Computed values

1. Ru-Ga compound RuGa2 (Fddd, No. 70), at 3 GPa: r2SCAN lattice constant a 4.701 Å, lattice constant b 8.131 Å, lattice constant c 8.654 Å, density 9.658 g/cm³, mean distance to the nearest neighbour 2.548 Å, shortest distance from Ru to its first shell of neighbours 2.548 Å; vs experiment: RuGa2 (orthorhombic TiSi2 type, Fddd): a = 8.19, c = 8.712 Å (ceramic, powder XRD, on the paper's own axes)
2. layered perovskite Sr2Nb2O7 (Cmc2_1, No. 36): r2SCAN computed band gap 3.21 eV; vs experiment: band gap = 3.9 eV (layered perovskite)
3. SrGa2O4 (Fd-3m): LDA (remark: doubtful: it includes the strain energy of another functional's geometry) energy of formation -2.36 eV/atom
4. calcium silver indium telluride (Ca2AgInTe4) (I-42m, No. 121): HSE06 mean electron mass 0.21 m_e
5. CsNaO2Cl (Cm, No. 8): r2SCAN energy of formation -1.26 eV/atom
6. Gd2BiO2 (I4/mmm), -0.5% uniaxial strain along [001]: PBEsol net moment 2.79 μB/atom
7. tantalum molybdenum nitride (Ta2MoN3) (R32, No. 155): r2SCAN lowest optical phonon at the zone centre (negative if imaginary) 195.9 cm⁻¹
8. hafnium vanadium carbide (HfV2C2) (R-3m, No. 166): optB88-vdW volume 11.6 Å³/atom